Task: estimate the BEEF-vdW result for LaPdNiSb2 [P4/nmm].
Answer: calculated band gap 0.00 eV

Task: estimate the r²SCAN result for a (010)-oriented MgRhSi2 surface [Cmcm] (13.4 Å thick layer).
Answer: average nearest-neighbour interatomic distance 2.493 Å, film thickness (nucleus to nucleus) 12.10 Å and minimum nearest-neighbour distance 2.443 Å

Q: What does GGA-PBEsol give for Al2B3P4As [R3m] (remark: without LO-TO splitting)?
A: The top zone-centre optical mode is 754 cm-1.

Task: estimate the GGA-PBEsol result for Hf6CN [P312].
Answer: DOS within ~0.4 eV of EF 0.698 states/eV per atom, arithmetic mean of the Voigt and Reuss shear moduli 79.96 GPa, E_VRH 205.1 GPa, energy of mixing ΔE_mix (reference states: Hf3N and Hf3C, both in space group P6322) -1.388 meV atom⁻¹, Poisson's ratio from the Hill-averaged bulk and shear moduli 0.282 and longitudinal sound velocity vl (polycrystalline) 4.476 km/s

Q: What does r2SCAN+D3(BJ) give for Ag on the Zn site (Ag_Zn) (site 2 of 2) in MgZn3Te4 [Amm2] (1/12 substitution)?
A: The calculated widest band gap in the vicinity of the Fermi level is 1.766 eV and the calculated occupied-unoccupied gap is 0.000 eV.
Experimentally, undoped MgZn3Te4 (alloy, F-43m) has a band gap of 2.4 eV (UV-vis-NIR transmittance).

Q: What does mBEEF give for ScRu2Bi [Fm-3m] (remark: doubtful: it includes the strain energy of another functional's geometry)?
A: The heat of formation is -0.38 eV atom⁻¹.

Q: What does evGW0@r2SCAN give for Ba2HfZrF12 [C222]?
A: The calculated band gap is 11.28 eV.

Q: What does r²SCAN give for a neutral O interstitial in PdSn2 [Fm-3m] (24-atom cell, Pd-rich)?
A: The E_form is -0.43 eV.